Simulation summary

crystal & space group & system & functional & remark & result & measured \\
\hline
Lu3S4 & I-43d & - & DFT-PBE & - & net magnetization 0.00 μB/atom & - \\
Eu₂Pt₂O₇ pyrochlore & - & - & r2SCAN+rVV10 & - & atomic volume 12.3 Å³ per atom & - \\
HoTa₃WC₅ & P6₃mc & - & DFT-PBE & - & atomic volume 11.7 Å³ per atom & - \\
Nd₅GaSb₃ & P6₃/mcm & - & DFT-r2SCAN & 4f moments left out & net magnetization 0.00 μB/atom & - \\
K₂ZnCrF₆ & P4/mmm & - & r2SCAN+U & - & formation energy -2.85 eV per atom & - \\
Li2FeO3 & Fddd & - & r2SCAN+U & - & largest atomic magnetic moment 3.24 μ_B; saturation magnetization 0.00 T; lowest energy among non-FM spin configurations, referenced to FM -52 meV per magnetic atom & - \\
NiNbTe₂ & Pmna & - & DFT-PBE & - & formation energy -0.45 eV per atom & - \\
Fe₂AsF₃ & P1̄ & - & r2SCAN+U & - & net magnetization 0.00 μB/atom & - \\
CsMnTe₂ & I4̄m2 & compare: mixture & PBEsol against the same mixture & - & PBEsol energy relative to the mixture of competing phases 148 meV/atom & - \\
Ba2CaWO6 & I4/m & - & DFT-HSE06 & - & atomic volume 14.8 Å³ per atom & volume = 14.76 Å³/atom (diffraction) \\
Mn₂FePt₄Ga & I4/mmm & - & DFT-r2SCAN & - & atomic volume 14.5 Å³ per atom & - \\
Li₃MgOsO₅ & C2/c & - & DFT-r2SCAN & - & net magnetization 0.00 μB/atom & - \\
WN₂Cl₄ & I4/m & - & r2SCAN+U+rVV10 & - & largest atomic magnetic moment 0.81 μ_B & - \\
ReOs₃B₂ & P3m1 & - & DFT-r2SCAN & - & atomic volume 11.6 Å³ per atom & - \\
Sr₃Mg₂Cu₂P₄ & P3̄m1 & - & DFT-r2SCAN & - & ρ 3.90 g cm⁻³; formation energy with respect to competing phases 11 meV/atom; cohesive energy (E_coh) 3.78 eV per atom & - \\
Ba₂CoUO₆ & Fm3̄m & - & r2SCAN+U & - & atomic volume 14.8 Å³ per atom & - \\